| Compound | Space group | Functional | Remark | Heat of formation [eV/atom] | observed |
|---|---|---|---|---|---|
| Mg4ZnSSeTe3 | Cm | WC | - | -0.9 | - |
| TlTeS | P1 | MS1 | - | -0.2 | - |
| W2O2Cl3F3 | Pm | optPBE-vdW | - | -2.0 | - |
| AgAuAl2O4 | P-6m2 | r²SCAN | - | -2.2 | - |
| MnP-type platinum silicide | - | AM05 | doubtful: it includes the strain energy of another functional's geometry | -0.7 | formation enthalpy = -120 kJ/mol (298.15 K) |
| hexagonal Sc3In | P63/mmc | r²SCAN | - | -0.4 | - |
| IrPdO4 | Cmmm | HSE | - | -0.5 | - |
| LaLuY2O6 | Pm | LDA | - | -3.9 | - |
| ScNi6P4 | P-6m2 | HSE | doubtful: it includes the strain energy of another functional's geometry | -0.8 | - |
| CdPd2Cu | Fm-3m | r²SCAN | - | -0.3 | - |
| Ti3Pd5 | P4/mmm | GGA-PBEsol | - | -0.6 | - |
| TiTaPtAl5 | Pmm2 | HSE | - | -0.5 | - |
| Ta3Mn | P4/mmm | PET-OMat-S (machine-learned potential) | - | -0.1 | - |
| ZrV2N | P4/nmm | r²SCAN | - | -1.0 | - |
| TiO3 | R-3m | vdW-DF | doubtful: it includes the strain energy of another functional's geometry | -2.0 | - |
| CsRbCdZnF6 | F-43m | MS2 | - | -2.4 | - |
| La4SnSe3 | I4/mmm | LDA | doubtful: it includes the strain energy of another functional's geometry | -1.7 | - |
| NaGaSe2 | P-3m1 | r²SCAN | - | -0.9 | - |
| Mo2Pb3Sb | Fmm2 | HSE | - | 0.3 | - |
| Zn4SSe2Te | Pmm2 | MS0 | - | -0.6 | - |
| LaCoAl5 | P4/mmm | MACE-MPA-0 (machine-learned potential) | - | -0.4 | - |
| BaLaZn2Sn2 | P-3m1 | GGA-PBEsol | - | -0.6 | - |
| Cs3AgO2 | Ibam | MS0 | - | -0.9 | - |
| Zn3SeC3 | P-6m2 | vdW-DF3-opt2 | - | 0.7 | - |